First-principles data

Crystal & Space group & System & Theory & Remark & Average volume per atom [Å³ per atom] & lab value \\
\hline
ScAuGe & F-43m & - & PBEsol & - & 19.9 & ScAuGe (P63mc): volume = 18.34 Å³/atom (diffraction) \\
InCuO & C2/c & at 4 GPa & PBE+D3(BJ) & - & 16.8 & - \\
Tb4NiCd & F-43m & - & PBE & - & 25.9 & - \\
Si3GeN4SeO & P1 & +1.5% biaxial strain in the (100) plane & CHGNet 0.3.0+D3(BJ) (machine-learned potential) & - & 13.4 & - \\
Sn2Au3Ni3 & R-3m & - & r2SCAN & - & 16.2 & - \\
wurtzite GaAs & P63mc & - & LAK & - & 23.9 & GaAs (F-43m): volume = 22.59 Å³/atom (diffraction) \\
Hg3ZnCdSeTe4 & Cm & +0.8% biaxial strain in the (010) plane & PET-MAD-S 1.6 (machine-learned potential) & - & 33.0 & - \\
Al3GaN4 & P-43m & pressure: 12 GPa & CHGNet 0.3.0 (machine-learned potential) & - & 10.3 & - \\
HgCd3STe3 & Ima2 & - & LDA & - & 30.4 & - \\
Pb2ZrTiO6 (PZT 50/50) & P4/mmm & - & MACE-MPA-0 (machine-learned potential) & - & 13.7 & - \\
Sn3Si7C2 & P3m1 & at 2 GPa & PBE & - & 21.1 & - \\
lonsdaleite (carbon) & P63/mmc & pressure: 2 GPa & PBEsol+D3 & - & 5.6 & C (P63/mmc) at ambient pressure: volume = 5.66 Å³/atom (diffraction) \\
Pt5W2Ta3 & P4/mmm & - & PET-OMAD-S (machine-learned potential) & - & 15.5 & - \\
Zr2PbCaO6 & P4/mmm & - & PBEsol & - & 14.0 & - \\
ZrNbFe4 & F-43m & - & PBE & - & 13.8 & - \\
L12-ordered NiPt3 & - & -0.5% biaxial strain parallel to (001) & PBE & - & 14.5 & - \\
LaScAl2O6 & Fm-3m & - & SevenNet-l3i5 (machine-learned potential) & - & 10.4 & - \\
MoIr & P-6m2 & - & PBEsol & - & 14.5 & MoIr (Pmma): volume = 14.64 Å³/atom (diffraction) \\
AgCaAs & P-62m & - & PBE+D3(BJ) & - & 20.9 & volume = 21.32 Å³/atom (diffraction) \\
FeSrBaH6 & F-43m & - & LDA & - & 11.8 & - \\
zincblende cadmium selenide & - & - & r2SCAN & - & 29.0 & CdSe (P63mc): volume = 28.05 Å³/atom (diffraction) \\
SiPBr & Ima2 & uniaxial [001] strain of +3% & LDA & doubtful: it relaxed to a cell whose proportions differ from the given one's by over 8% & 24.6 & - \\
Hg4Se3S & P-43m & +1.2% biaxial strain in the (001) plane & Stillinger-Weber (force field) & - & 27.6 & - \\
Cs6OBr4 & R-3c & -0.8% biaxial strain parallel to (0001) & PET-OMAD-S (machine-learned potential) & - & 40.8 & - \\
Hf2YLaO7 & Imma & +1% biaxial strain parallel to (100) & PBEsol & - & 13.5 & - \\
AlGaInP3 & Imm2 & -1.5% biaxial strain parallel to (001) & GFN1-xTB (tight binding) & - & 22.8 & - \\
TiZrCd2O4S2 & I4mm & - & PBE & - & 16.6 & - \\
VFeCuO4 & C2221 & - & PBE+U & - & 11.4 & - \\
TaNb2ZrSi8 & C222 & - & PBE & - & 15.2 & - \\
SnGeTe2 & P4/mmm & +1% biaxial strain parallel to (100) & PBE & - & 31.1 & - \\
YSiGeNbO8 & I-4m2 & - & SevenNet-l3i5 (machine-learned potential) & - & 11.9 & - \\
PtCoFe & I4mm & - & PBE & - & 13.0 & - \\